Calculated properties

According to WC, D022 VPt3 (moments aligned ferromagnetically) (remark: doubtful: it includes the strain energy of another functional's geometry) has an enthalpy of formation of -0.46 eV atom⁻¹. Experimentally, VPt3 (I4/mmm) has a formation enthalpy of -110 kJ/mol (direct synthesis calorimetry at 1473 K).
According to GGA-PBEsol, BaRhO6Cl [No. 149] (remark: doubtful: two programs disagree under PBEsol) has an enthalpy of formation of -0.74 eV atom⁻¹.
According to SCAN+rVV10, BaW2O4 [No. 141] (remark: doubtful: it includes the strain energy of another functional's geometry) has an enthalpy of formation of -1.63 eV atom⁻¹.
According to GGA-PBEsol, Sr2ZnPBi [No. 36] has an enthalpy of formation of -0.81 eV atom⁻¹.
According to r²SCAN, LiNaTa2Se6 [No. 38] has an enthalpy of formation of -0.85 eV atom⁻¹.
At the GGA-PBEsol level, Ag5Zn4 [No. 139] shows an enthalpy of formation of -0.01 eV atom⁻¹.
According to AM05, Ru2AgSn4 [No. 166] (remark: doubtful: it includes the strain energy of another functional's geometry) has an enthalpy of formation of 0.06 eV atom⁻¹.
At the PET-OMat-S (machine-learned potential) level, Pd5Mn [No. 65] shows an enthalpy of formation of -0.18 eV atom⁻¹.
At the HSE level, rock-salt HgSe [No. 225] (NaCl-type starting structure) (remark: doubtful: it includes the strain energy of another functional's geometry) shows an enthalpy of formation of -0.10 eV atom⁻¹. Experimentally, HgSe (sphalerite, F-43m) has a formation enthalpy of -58.6 kJ/mol, or -0.304 eV/atom.
According to HSE, Mo2RhCo [P4/mmm] (remark: doubtful: it includes the strain energy of another functional's geometry) has an enthalpy of formation of 0.13 eV atom⁻¹.
At the r²SCAN+D3(BJ) level, C10H6As4S4 [Fmmm] shows an enthalpy of formation of 0.22 eV atom⁻¹.
At the r²SCAN+rVV10 level, NbSn2S3Te2Se [No. 8] (remark: doubtful: it includes the strain energy of another functional's geometry) shows an enthalpy of formation of -0.52 eV atom⁻¹.
According to r²SCAN+rVV10, Mo2RhAl [No. 123] has an enthalpy of formation of -0.16 eV atom⁻¹.
At the LAK level, Ca3Sc2O7 [No. 139] shows an enthalpy of formation of -2.97 eV atom⁻¹.
According to GGA-PBEsol, Ge2STe [No. 26] has an enthalpy of formation of -0.12 eV atom⁻¹.
At the MACE-MPA-0 (machine-learned potential) level, La2Rh4FeBi3 [No. 115] (remark: not the ground state) shows an enthalpy of formation of -0.45 eV atom⁻¹.